KTh2(AsO4)3 (C2/c)
functional: r2SCAN
shear modulus: 42 GPa
elastic modulus: 107 GPa

Mg15V2O18 (C2)
functional: r2SCAN+U
magnetic moment: 0.00 μ_B/atom

Mg12TiV5O18 (C2/m)
functional: r2SCAN+U
heat of formation: -2.75 eV/atom

Y2ScPt2 (R-3)
functional: r2SCAN
shear modulus: 19 GPa
elastic modulus: 53 GPa

Li5Mo7N12 (Pm), neutral N vacancy, N-rich
functional: r2SCAN
formation enthalpy: 1.32 eV

Na15W4O20 (P-1)
functional: r2SCAN+U
K0: 63 GPa

In2GeTe6 (C2/c), (0 2 1) surface
functional: r2SCAN+rVV10
γ_surf: 0.24 J m⁻²

AgMg15O16 (I4/mmm)
functional: r2SCAN
OER overpotential: 0.98 V
ΔG(OH* → O*): 2.00 eV
Gibbs free energy of OH adsorption: 2.21 eV
absolute deviation of the OH* → O* reaction free energy from 1.6 eV: 0.40 eV

BaZr2Ir3PtAl2 (P4/nmm)
functional: r2SCAN
volume: 19.5 Å^3/atom

Cu3AgBe4 (P4/mmm)
functional: r2SCAN
volume: 10.3 Å^3/atom

LiZnBeAlSe4 (Pc)
functional: r2SCAN+rVV10
heat of formation: -1.05 eV/atom

jadeite (NaAlSi2O6)
functional: r2SCAN
volume: 10.1 Å^3/atom
lab value: volume 10.03 Å³/atom (96 K, diffraction)